First-principles data

Y₃Ni₂ (space group C2/m); r2SCAN meta-GGA; volume 23 Å3/atom [experimental value: Y3Ni2 (P41212): volume 23.09 Å³/atom (diffraction)]
inverse perovskite Ba₃GeO (space group Pnma); r2SCANh; volume 31 Å3/atom
NaAlThO₄ (space group Pnma); HSE06 hybrid DFT; volume 14 Å3/atom
Ba₇CoV₆O₂₁Cl₄ (space group Cmcm); r2SCAN+U; volume 17 Å3/atom
Lu₄Co₇Ga (space group R-3m); r2SCAN meta-GGA; volume 15 Å3/atom
LuY₂AlO₆ (space group P2₁/c); r2SCAN meta-GGA; volume 12 Å3/atom
Mg₃AlSb₂P (space group C222₁); r2SCAN+rVV10; volume 26 Å3/atom
NaWO₃ (space group C2/m); r2SCAN meta-GGA; volume 12 Å3/atom [experimental value: NaWO3 (Pm-3m): volume 11.50 Å³/atom (diffraction)]
Ca₂SnTe₃ (space group P-3m1); HSE06+D3; volume 31 Å3/atom
BaIr2C (space group P4/mmm); r2SCAN meta-GGA; volume 21 Å3/atom
Rb₂ZnH₄ (space group Pnma); r2SCAN meta-GGA; volume 18 Å3/atom
RbHf₂N₃ (space group P-3m1); DFT (PBEsol); volume 14 Å3/atom
Ti₈Ga₂Sb₃N₄ (space group R3); DFT (PBEsol); volume 15 Å3/atom
SrTm₂O₄ (space group Cmcm); r2SCAN meta-GGA; volume 14 Å3/atom [experimental value: SrTm2O4 (Pnma): volume 14.26 Å³/atom (diffraction)]
YAlAs2 (space group I-42d); HSE06+D3; volume 22 Å3/atom
MoAl₂ (space group Immm); r2SCAN meta-GGA; volume 15 Å3/atom